Calculated properties

Task: estimate the HSE06 hybrid DFT result for the (001) face of ZrPtGa₂ [Pnma, no. 62] (4.9 Å thick film).
Answer: calculated energy gap 0.00 eV

Task: estimate the ωB97X result for LaAgSe₂O₈ [P-3m1, no. 164].
Answer: calculated energy gap 8.94 eV

Task: estimate the WC result for the (0001) face of Ni₃Au₂In₂ [R-3m, no. 166] (20.0 Å thick film).
Answer: calculated energy gap 0.00 eV

Task: estimate the PBEsol+D3(BJ) result for a sheet of orthorhombic SiP₂ [Pnma, no. 62] (3-layer slab).
Answer: calculated energy gap 1.23 eV
Measurements on bulk SiP2 (Pnma) find an optical gap of 2.06 eV (5.5 K, A-exciton photoluminescence).

Q: What does DFT-LDA give for Ba₂O [P4/nmm, no. 129]?
A: The calculated energy gap is 0.00 eV.

Task: estimate the HSE06 hybrid DFT result for RbCaH₃ [Pm-3m, no. 221].
Answer: calculated energy gap 4.48 eV

Task: estimate the HISS result for Fe₅Sn [P-3m1, no. 164].
Answer: calculated energy gap 0.00 eV

Q: What does HSE06 hybrid DFT give for Mg₃Zn₂ [Immm, no. 71]?
A: The calculated energy gap is 0.00 eV.

Q: What does HSE06 hybrid DFT give for CsRbGeCl3Br [Amm2]?
A: The calculated energy gap is 2.33 eV.

Q: What does DFT-LDA give for a sheet of SiTe [R-3m, no. 166] (2-layer slab)?
A: The calculated energy gap is 0.00 eV.
Measurements on bulk SiTe (amorphous) find an optical gap of 1.24 eV (mobility edge to mobility edge transition, pump-probe reflectivity).

Q: What does HSE06 hybrid DFT give for the (100) face of SrPdAgSi₂ [I-4m2, no. 119] (8.7 Å thick film)?
A: The calculated energy gap is 0.00 eV.

Q: What does HSE06 hybrid DFT give for the (11-20) face of NiBiTe [P3m1, no. 156] (4.0 Å thick film)?
A: The calculated energy gap is 0.00 eV.